Simulation summary

Q: What does r2SCAN+rVV10 give for AgLaO5Sb2 [No. 4]?
A: The magnetic moment is 0.0 μB per atom.

Q: What does r2SCAN+U give for Cu3La4MoO12 [No. 194] (remark: the magnetic order is undecided)?
A: The site magnetic moment (max.) is 0.62 μ_B, the saturation magnetic polarisation Js is 0.00 T and the energetic preference for ferromagnetism over the lowest-lying alternative ordering is -40 meV per magnetic atom.

Task: estimate the GGA-PBEsol result for VMo [Pm-3m].
Answer: bulk modulus 246 GPa

Task: estimate the r²SCAN result for AuF7SnSr [No. 7].
Answer: magnetic moment 0.0 μB per atom

In experiments on Al2Se4Zn (I-4), the volume is 23.58 Å³/atom (diffraction).
Task: estimate the r²SCAN result for Al2Se4Zn [No. 12].
Answer: mean atomic volume 21 A^3/atom

Task: estimate the r²SCAN result for Ba3La2Sb4 [No. 193].
Answer: ΔHf -1.1 eV/atom

Q: What does r²SCAN give for In2NbRuSn3 [No. 113]?
A: The ΔHf is 0.0 eV/atom.

Experiment gives BaCoO3 (P63/mmc) an ordered moment of 0.53 μB (for Co, by neutron diffraction, on a powder).
Task: estimate the r2SCAN+U result for hexagonal BaCoO3 (remark: the magnetic order is undecided).
Answer: site magnetic moment (max.) 0.97 μ_B, saturation magnetic polarisation Js 0.18 T and energetic preference for ferromagnetism over the lowest-lying alternative ordering 0.0 meV per magnetic atom

Task: estimate the r2SCAN+rVV10 result for FeRuP3 [Pnma].
Answer: ΔHf -0.5 eV/atom

When AsCa2I (R-3m) is measured, the volume is 31.10 Å³/atom (diffraction).
Task: estimate the HSE result for AsCa2I [No. 166].
Answer: mean atomic volume 31 A^3/atom

Task: estimate the r2SCAN+U result for MnFeF6 [C2/c].
Answer: calculated lowest direct bandgap 1.25 eV

Q: What does r²SCAN give for O5RhSc2 [No. 63]?
A: The mean atomic volume is 13 A^3/atom.

Task: estimate the r2SCAN+U result for SrY2NiO5 [Cmcm].
Answer: density 5.49 g cm⁻³ and formation energy with respect to competing phases 90 meV atom⁻¹

Task: estimate the r²SCAN result for CoN4VW [No. 115].
Answer: ΔHf -0.4 eV/atom

Measurements on Fe2O3 (α, R-3c) find a formation enthalpy of -824.2 kJ/mol (298 K).
Q: What does r2SCAN+U give for Fe2O3 [No. 2]?
A: The ΔHf is -1.7 eV/atom.

Q: What does r²SCAN give for Sr2FeAuS4 [Pmc21]?
A: The ΔHf is -1.4 eV/atom.

Task: estimate the r²SCAN result for Au2O5Pt [No. 11].
Answer: mean atomic volume 14 A^3/atom

Q: What does r2SCAN+rVV10 give for IrO7V2 [No. 52]?
A: The density is 6.60 g cm⁻³, the formation energy with respect to competing phases is 68 meV atom⁻¹ and the crystal binding energy relative to isolated atoms is 5.72 eV/atom.

Q: What does r²SCAN give for the (010) surface of NaRuO3 [Pnma] (remark: may be polar)?
A: The surface energy is 1.1 J/m2.

Q: What does PET-MAD, harmonic, on a structure that the potential relaxed and DFT didn't give for As2Br2MgSn3 [No. 164]?
A: The lowest Γ-point optical phonon frequency from a machine-learned potential (negative if imaginary) is 3 cm⁻¹, the MLIP highest zone-center phonon frequency without the non-analytical correction is 316 cm⁻¹, the lowest phonon frequency at cell-doubling wavevectors from a machine-learning potential (negative if imaginary) is 1 cm⁻¹, the largest imaginary phonon frequency from a machine-learning potential (given as negative, 0 if none) is 0 cm⁻¹, the upper limit of the phonon spectrum predicted by an ML potential is 316 cm⁻¹ and the average phonon frequency from a machine-learning interatomic potential is 116 cm⁻¹.

Task: estimate the HSE result for Na8ZnMn2O3F8 [P3m1].
Answer: ΔHf -2.5 eV/atom

Task: estimate the r²SCAN result for AuO2PSr3 [No. 143].
Answer: mean atomic volume 21 A^3/atom

Task: estimate the r²SCAN result for BaTi2PdAs4 [Pbcm].
Answer: ΔHf -0.9 eV/atom

Q: What does HSE give for S2Te [No. 40]?
A: The calculated VBM–CBM gap is 2.3 eV.